Simulation summary

Within r2SCAN meta-GGA, the (310) surface of IrGa4Al [I4/mcm] is found to have a surface energy of 1.10 J/m².
Within r2SCAN meta-GGA, AgSe2 [Pnnm] is found to have a bulk modulus of 57 GPa.
orthorhombic AlKSb4 [Pnma] was studied in r2SCAN's bands fitted to HSE06's (with spin-orbit coupling), where its band gap of the bands used, in HSE06 with spin-orbit coupling equals 0.66 eV.
Within r2SCANh, triclinic BaRe2O8·H2O [P-1] is found to have a volume of 15.0 Å³ per atom. Measurements on it find a volume of 15.02 Å³/atom (292 K, diffraction).
Within r2SCAN meta-GGA, orthorhombic NbCu3Te2Se2 [Cmm2] is found to have a lattice thermal conductivity along a at 300 K by the Boltzmann equation in r2SCAN of 4.98 W/(m K), a lattice thermal conductivity along b at 300 K by the Boltzmann equation in r2SCAN of 4.93 W/(m K), a lattice thermal conductivity along c at 300 K by the Boltzmann equation in r2SCAN of 4.60 W/(m K), a free path beyond which half of the heat is carried at 300 K by the Boltzmann equation in r2SCAN of 76.0 nm, a mean lattice thermal conductivity with one isotope of each element at 300 K by the Boltzmann equation in r2SCAN of 4.91 W/(m K) and a share of the heat-carrying phonons' scattering that is by four-phonon collisions at 300 K by the Boltzmann equation in r2SCAN of 8.7 %.
Within r2SCAN+rVV10, monoclinic SrLiB3S6 [Cc] is found to have a volume of 20.5 Å³ per atom. When SrLiB3S6 (Cc) is measured, the volume is 20.75 Å³/atom (diffraction).
NiAsO3 [P-31m] (temperature: 300) was studied in r2SCAN+U (remark: without scattering by spins), where its lattice thermal conductivity in its best direction at 300 K by the Boltzmann equation in r2SCAN+U equals 21.26 W/(m K), its mean lattice thermal conductivity with one isotope of each element at 300 K by the Boltzmann equation in r2SCAN+U equals 19.26 W/(m K), its lattice thermal conductivity along a at 300 K by the Boltzmann equation in r2SCAN+U equals 21.26 W/(m K), its lattice thermal conductivity along b at 300 K by the Boltzmann equation in r2SCAN+U equals 21.26 W/(m K) and its lattice thermal conductivity along c at 300 K by the Boltzmann equation in r2SCAN+U equals 14.76 W/(m K).
Ruddlesden–Popper Sr3Ti2O7 [I4/mmm] was studied in BSE on r2SCAN, where its linear dichroism of the O K edge equals 1.25 Mb and its depth of the O K edge's first peak under the conduction band by the Bethe-Salpeter equation equals 0.3 eV.
Within r2SCAN meta-GGA, monoclinic Au3Ag8 (010) [C2/m] is found to have a surface energy of 1.02 J/m².
rhombohedral Ru2Ba3O9 [R-3c] was studied in HSE06 hybrid DFT, where its calculated band gap equals 1.04 eV.
hexagonal ReHfSi [P-62m] was studied in r2SCAN meta-GGA, where its root-mean-square Fermi velocity equals 3.95 10⁵ m/s, its plasma frequency along a equals 1.80 eV, its plasma frequency along b equals 1.80 eV and its plasma frequency along c equals 3.19 eV.
ScZrNi2Sn2 [R3m] was studied in r2SCAN meta-GGA, where its formation energy equals -0.69 eV per atom.